First-principles data

Formula & Space group & Functional & Remark & Formation energy from the elements [eV per atom] & experiment \\
\hline
tetragonal NbTa$_2$TiGe$_4$ & I-4m2 & PET-OMAD-S (machine-learned potential) & - & -0.20 & - \\
LiGaAs & P63/mmc & PET-OMAD-S (machine-learned potential) & - & -0.30 & - \\
HfNiGe & F-43m & PET-OMat-S (machine-learned potential) & - & -0.74 & - \\
cubic NiI & Fm-3m & LDA & - & 0.08 & - \\
tetragonal SnGe$_4$Pb & I-4m2 & PET-OMAD-S (machine-learned potential) & - & 0.13 & - \\
Hf3TiN4 & Pm-3m & PBEsol & - & -1.96 & - \\
orthorhombic CuTi & Pnma & LDA & doubtful: it includes the strain energy of another functional's geometry & -0.07 & CuTi (P4/nmm): formation enthalpy -22.2 kJ/mol (powder, calorimetry) \\
TiWC & P3m1 & r2SCAN & - & -0.56 & - \\
NbMoCN & P3m1 & SevenNet-0 (machine-learned potential) & - & -0.37 & - \\
trigonal RhRu & P-3m1 & PBEsol & - & -0.01 & - \\
cubic Sc$_4$Se$_3$N & Pm-3m & LDA & doubtful: it includes the strain energy of another functional's geometry & -1.59 & - \\
trigonal Al$_3$NiAg & P3m1 & PBEsol & - & -0.33 & - \\
A15 V$_3$Sb & - & r2SCAN & - & -0.28 & - \\
cubic ordered Ba$_{0.75}$Ca$_{0.25}$S & Pm-3m & PBEsol & - & -2.09 & - \\
Ga2PSb & R-3m & r2SCAN & - & 0.01 & - \\
rhombohedral BGaP$_2$ & R3m & LDA & doubtful: it includes the strain energy of another functional's geometry & -0.14 & - \\